compound; symmetry; system; theory; remark; result; measured
Gd2S3-type yttrium oxide; -; -; r2SCAN meta-GGA; -; "lattice constant a 5.975 Å; lattice constant b 3.315 Å; lattice constant c 12.93 Å; density 5.859 g/cm³; mean distance to the nearest neighbour 2.265 Å"; Y2O3 (bixbyite, Ia-3): density = 5.04 g/cm³
CdGeRb2Se4; I-42m; -; DFT (PBEsol); -; mean electron effective mass 0.48 electron masses; -
iron diarsenide; I4/mcm; -; HSE06 hybrid DFT; -; formation energy 0.57 eV per atom; FeAs2 (Pnnm): formation enthalpy = -86 kJ/mol (powder, high-temperature calorimetry by Stolyarova)
AlSeTe3TlZn; P1; -; vdW-DF2; without LO-TO splitting; highest zone-center phonon frequency 295 cm⁻¹; -
CCo6In2N; Fm-3m; -; r²SCAN+rVV10; doubtful: the cells may be in different spin or electronic states, so their differences needn't come from the stated change; energy of mixing from Co3InN and Co3InC in the Pm-3m structure -31.37 meV/atom; -
Ag2SSe3Y2; Cm; at 4 gigapascals; DFT (PBEsol); without LO-TO splitting; highest zone-center phonon frequency 299 cm⁻¹; -
Ag2O4Rb2Th; C2/m; -; r2SCAN meta-GGA; -; volume 19.5 Å³ per atom; -
TaCrC; P3m1; -; DFT (PBEsol); -; formation energy -0.33 eV per atom; -
CoPbSn; Ima2; -; HISS; -; computed band gap 0.00 eV; -
C2GeTi3 MAX phase; -; +1.6% (0001) biaxial strain; r2SCAN meta-GGA; -; "lattice constant a 3.140 Å; lattice constant c 17.65 Å; density 5.294 g/cm³; mean distance to the nearest neighbour 2.230 Å; shortest distance from C to its first shell of neighbours 2.104 Å; longest distance from C to its first shell of neighbours 2.217 Å"; unstrained C2GeTi3 (P63/mmc): a = 3.07, c = 17.76 Å, density = 5.55 g/cm³ (theoretical density from lattice parameters)
LaO8Ta2Y; C2; -; PBE0-1/3; -; computed band gap 7.29 eV; -
LaMoN3; Pmc21; +0.8% uniaxial strain along [010]; DFT (PBEsol); without LO-TO splitting; highest zone-center phonon frequency 908 cm⁻¹; -
MgPb2S3; Immm; -; SCAN+rVV10; -; mean electron effective mass 0.26 electron masses; -
AgB2CuO4; C2; -; r²SCAN+D3(BJ); -; volume 11.2 Å³ per atom; -
HfCu2; P6/mmm; -; HSE06 hybrid DFT; -; computed band gap 0.00 eV; -
STeTl; P1; +1.5% (001) biaxial strain; HSE06 hybrid DFT; -; volume 33.3 Å³ per atom; -
Co5V; Cmmm; -; DFT (PBEsol); doubtful; formation energy -0.09 eV per atom; -
PdPt2TeS4Se; P1; -; r²SCAN+D3(BJ); -; lowest optical phonon at the zone centre (negative if imaginary) 106.0 cm⁻¹; -
As4Ga4InP; R3m; +1.5% (0001) biaxial strain; HSE06 hybrid DFT; -; strain normal to the (0001) plane -0.657 %; -
La4SeS3Po2; Cm; -; r2SCAN meta-GGA; -; bulk modulus 53 GPa; -
CsLuO8S2; P-3m1; -; r2SCAN meta-GGA; -; formation energy -2.26 eV per atom; -
aluminum niobate; I-4m2; +2% (001) biaxial strain; r2SCAN meta-GGA; -; volume 11.6 Å³ per atom; -
Lu2Tl2SSe3; P3m1; -; MS2; doubtful: it includes the strain energy of another functional's geometry; formation energy -1.38 eV per atom; -
rhombohedral potassium iodate; -; -; AFQMC; -; cohesive energy 3.082 eV/atom; -
Al2As3In2P; R3m; keeping the In2Al2PSb3 lattice; HISS; -; computed band gap 0.53 eV; -
NiSbTe; P3m1; -; HSE06 hybrid DFT; -; computed band gap 0.00 eV; -
BiGaO6Zn2; R3; -; HSE06 hybrid DFT; -; mean electron effective mass 0.23 electron masses; -
CdCuMgSe4Zn; I-4; at 6 gigapascals; optB86b-vdW; -; density of states within about 0.2 eV of the Fermi level 0.581 states/eV per atom; -
B1 indium monoselenide; -; -; r²SCAN+D3(BJ); -; computed band gap 0.00 eV; InSe (R3m): band gap = 1.26 eV (300 K, Photoluminescence)
Na3BiS4; I-42m; on the lattice of Ag3BiS4; r2SCAN meta-GGA; -; lowest optical phonon at the zone centre (negative if imaginary) -46.08 cm⁻¹; -
LuMo5; P4/mmm; -0.5% uniaxial strain parallel to [100]; WC; -; density of states within about 0.2 eV of the Fermi level 0.765 states/eV per atom; -
Na2YSbO4; P2/m; -; DFT (PBEsol); -; computed smallest direct gap 1.755 eV; -